{"compound": "ScGaO3", "space_group": "R3c", "method": "optB88-vdW", "average volume per atom [Å3/atom]": 11.0}
{"compound": "tetrataenite (NiFe)", "measured": "volume = 11.49 Å³/atom (diffraction)", "method": "DFT (PBEsol)", "average volume per atom [Å3/atom]": 10.8}
{"compound": "Mg7ZnO8", "space_group": "Cmmm", "method": "DFT-LDA", "average volume per atom [Å3/atom]": 9.1}
{"compound": "Pb3CdS4", "space_group": "R-3m", "method": "SevenNet-0 (machine-learned potential)", "average volume per atom [Å3/atom]": 25.4}
{"compound": "SnSi3Ge4", "space_group": "Pmm2", "system": "(001) plane strained biaxially by -4.5%", "method": "GFN1-xTB (tight binding)", "average volume per atom [Å3/atom]": 23.1}
{"compound": "ScAlN2", "space_group": "P4/mmm", "method": "SCAN", "average volume per atom [Å3/atom]": 10.0}
{"compound": "ZnHgSeTe", "space_group": "Pmm2", "system": "(100) plane strained biaxially by +0.5%", "method": "DFT (PBE)", "average volume per atom [Å3/atom]": 30.1}
{"compound": "demicheleite-(Cl) (BiSCl)", "measured": "volume = 25.33 Å³/atom (diffraction)", "method": "PBE+D3(BJ)", "average volume per atom [Å3/atom]": 25.3}
{"compound": "InB2N3", "space_group": "Cmc21", "system": "(100) plane strained biaxially by +0.75%", "method": "PET-OMAD-S (machine-learned potential)", "average volume per atom [Å3/atom]": 8.4}
{"compound": "alpha-GeTe", "system": "+0.5% strain applied along the [11-20] axis", "measured": "unstrained GeTe (Fm-3m): volume = 26.81 Å³/atom (diffraction)", "method": "DFT-LDA", "average volume per atom [Å3/atom]": 26.1}
{"compound": "MnSe", "space_group": "R-3m", "measured": "MnSe (P63mc): volume = 24.70 Å³/atom (diffraction)", "method": "PET-OMat-S (machine-learned potential)", "average volume per atom [Å3/atom]": 19.9}
{"compound": "Ti6BSi2", "space_group": "P-62m", "system": "(0001) plane strained biaxially by +1.6%", "measured": "unstrained Ti6BSi2 (P-62m): volume = 14.86 Å³/atom (diffraction)", "method": "MACE-MPA-0 (machine-learned potential)", "average volume per atom [Å3/atom]": 14.9}
{"compound": "HfWO5", "space_group": "I4mm", "method": "DFT (PBEsol)", "average volume per atom [Å3/atom]": 19.2}
{"compound": "FeRhPdNi", "space_group": "Pmmm", "method": "DFT (PBE)", "average volume per atom [Å3/atom]": 13.3}
{"compound": "PbHgTe2", "space_group": "P3m1", "method": "rVV10", "average volume per atom [Å3/atom]": 42.3}
{"compound": "VTaSi4", "space_group": "Amm2", "method": "DFT (PBE)", "average volume per atom [Å3/atom]": 14.2}
{"compound": "Cd", "space_group": "Fm-3m", "measured": "Cd (P63/mmc): volume = 21.59 Å³/atom (diffraction)", "method": "DFT-LDA", "average volume per atom [Å3/atom]": 19.8}
{"compound": "HfVO4", "space_group": "Cmmm", "system": "(001) plane strained biaxially by -1.5%", "method": "DFT (PBEsol)", "average volume per atom [Å3/atom]": 10.8}
{"compound": "PbAlGeH", "space_group": "P3m1", "system": "+3% strain applied along the [0001] axis", "method": "DFT-LDA", "average volume per atom [Å3/atom]": 18.0}
{"compound": "BSb3As4", "space_group": "Amm2", "method": "MACE-MPA-0 (machine-learned potential)", "remark": "doubtful: it relaxed to a cell whose proportions differ from the given one's by over 8%", "average volume per atom [Å3/atom]": 24.4}
{"compound": "Mg2SSe", "space_group": "R-3m", "method": "DFT (PBEsol)", "average volume per atom [Å3/atom]": 18.8}
{"compound": "BiAlPAs", "space_group": "P3m1", "method": "DFT (PBEsol)", "average volume per atom [Å3/atom]": 27.2}
{"compound": "Ga2TeS", "space_group": "Fmmm", "method": "DFT-LDA", "average volume per atom [Å3/atom]": 23.3}
{"compound": "La2FeAlO6", "space_group": "P4/mmm", "method": "PET-OMat-S (machine-learned potential)", "average volume per atom [Å3/atom]": 11.3}
{"compound": "Pd3GaBiS2", "space_group": "R-3m", "system": "(10-10) plane strained biaxially by -1.5%", "method": "DFT (PBE)", "average volume per atom [Å3/atom]": 19.2}
{"compound": "HfZrTi2O8", "space_group": "C222", "system": "+3% strain applied along the [010] axis", "method": "PET-MAD-S 1.6 (machine-learned potential)", "average volume per atom [Å3/atom]": 12.9}
{"compound": "La2PbSnO6", "space_group": "R-3", "method": "MACE-MPA-0 (machine-learned potential)", "average volume per atom [Å3/atom]": 16.7}
{"compound": "GaAlSb2", "space_group": "P-4m2", "method": "DFT (PBEsol)", "average volume per atom [Å3/atom]": 29.0}
{"compound": "Pb3Se2Te", "space_group": "C2/c", "system": "(100) plane strained biaxially by -1.6%", "method": "MACE-MPA-0 (machine-learned potential)", "average volume per atom [Å3/atom]": 31.5}
{"compound": "PbZrO3", "space_group": "P4mm", "measured": "PbZrO3 (Pbam): volume = 14.27 Å³/atom (100 K, diffraction)", "method": "AM05", "average volume per atom [Å3/atom]": 14.4}
{"compound": "AgIn", "space_group": "Pm", "system": "-1.6% biaxial strain in the (001) plane", "method": "DFT (PBEsol)", "remark": "doubtful: the cells may differ in a second way, such as a distortion that only some of them made, so their differences needn't come from the stated change", "average volume per atom [Å3/atom]": 20.1}
{"compound": "MoNiSi", "space_group": "F-43m", "method": "DFT (PBE)", "average volume per atom [Å3/atom]": 14.7}